First-principles data

When Mo2Se3Te [Imm2] is calculated with MACE-MPA-0+D3(BJ) (machine-learned potential) (remark: without LO-TO splitting), the highest Γ-point phonon frequency is 331 1/cm. We ran PET-OMAD-S (machine-learned potential) on Cs2CuScCl6 [P-3m1] (remark: without LO-TO splitting) and found that its highest Γ-point phonon frequency is 301 1/cm. When B2 YZn [Pm-3m] (-2% biaxial strain in the (111) plane) is calculated with PET-MAD-S 1.6 (machine-learned potential) (remark: without LO-TO splitting), the highest Γ-point phonon frequency is 157 1/cm. We ran PET-MAD-S 1.6 (machine-learned potential) on a sheet of GaSBr (-0.5% biaxial strain in its plane) (remark: without LO-TO splitting) and found that its highest Γ-point phonon frequency is 384 1/cm. We ran GGA-PBEsol on rock-salt SrTe [Fm-3m] (remark: without LO-TO splitting) and found that its highest Γ-point phonon frequency is 120 1/cm. When monoclinic RbNaH₂O₂ [Pm] (+1% (001) biaxial strain) is calculated with SevenNet-0 (machine-learned potential) (remark: without LO-TO splitting), the highest Γ-point phonon frequency is 3771 1/cm. When tetragonal Hf₂GeSiO₈ [I-4] is calculated with WC (remark: without LO-TO splitting), the highest Γ-point phonon frequency is 838 1/cm. When PbSrHfZrO6 [F-43m] is calculated with SevenNet-0 (machine-learned potential) (remark: without LO-TO splitting), the highest Γ-point phonon frequency is 820 1/cm. When cubic Li₂AuGe [F-43m] is calculated with GGA-PBEsol (remark: without LO-TO splitting), the highest Γ-point phonon frequency is 387 1/cm. Experiment gives unstrained AlAs (zinc blende, F-43m) a highest zone-centre phonon of 363 cm⁻¹ (Raman). We ran GGA-PBEsol on AlAs (-3% (110) biaxial strain) (remark: without LO-TO splitting) and found that its highest Γ-point phonon frequency is 373 1/cm. We ran PET-OMat-S (machine-learned potential) on tetragonal FePt₂Ni [P4/mmm] (remark: without LO-TO splitting) and found that its highest Γ-point phonon frequency is 244 1/cm. We ran MACE-MPA-0+D3(BJ) (machine-learned potential) on Si2CO6 [C222] (remark: without LO-TO splitting) and found that its highest Γ-point phonon frequency is 1221 1/cm. When tetragonal GeZr₃O₈ [I4/mmm] is calculated with r²SCAN (remark: without LO-TO splitting), the highest Γ-point phonon frequency is 692 1/cm. When trigonal In₆PAs₅ [P3m1] is calculated with SevenNet-l3i5 (machine-learned potential) (remark: without LO-TO splitting), the highest Γ-point phonon frequency is 311 1/cm. Experiment gives MgO (rocksalt, Fm-3m) a highest zone-centre phonon of 401 cm⁻¹ (powder, IR absorption). We ran MACE-MPA-0 (machine-learned potential) on wurtzite MgO [P63mc] (remark: without LO-TO splitting) and found that its highest Γ-point phonon frequency is 513 1/cm. We ran MACE-MPA-0+D3(BJ) (machine-learned potential) on monoclinic Ga₆P₄SbAs [Cm] (remark: without LO-TO splitting) and found that its highest Γ-point phonon frequency is 370 1/cm. When Sn4SSe3 [P4/mmm] is calculated with GGA-PBE (remark: without LO-TO splitting), the highest Γ-point phonon frequency is 160 1/cm. We ran PET-OMAD-S (machine-learned potential) on PtCuAl3 [P3m1] (+1% biaxial strain in the (0001) plane) (remark: without LO-TO splitting) and found that its highest Γ-point phonon frequency is 362 1/cm. When monoclinic FeCo₂Pt [C2/m] is calculated with EAM (force field) (remark: without LO-TO splitting), the highest Γ-point phonon frequency is 313 1/cm. We ran LDA on cubic antiperovskite Na₃OCl (remark: without LO-TO splitting) and found that its highest Γ-point phonon frequency is 446 1/cm. As measured, Si0.5Ge0.5 (diamond-type random alloy, Fd-3m) has a highest zone-centre phonon of 490 cm⁻¹ (film, 300 K, Raman scattering). We ran GGA-PBEsol on wurtzite SiGe (remark: without LO-TO splitting) and found that its highest Γ-point phonon frequency is 404 1/cm. When tetragonal HfSiSe [P4/nmm] (+2% biaxial (001) strain at constant perpendicular cell length) is calculated with PET-OMat-S (machine-learned potential) (remark: without LO-TO splitting), the highest Γ-point phonon frequency is 317 1/cm. We ran MACE-MPA-0 (machine-learned potential) on rhombohedral TlBPAs [R3m] (lattice fixed to that of InBPAs) (remark: without LO-TO splitting) and found that its highest Γ-point phonon frequency is 521 1/cm. When trigonal Hg₆S₅Se [P3m1] is calculated with Stillinger-Weber (force field) (remark: without LO-TO splitting), the highest Γ-point phonon frequency is 347 1/cm.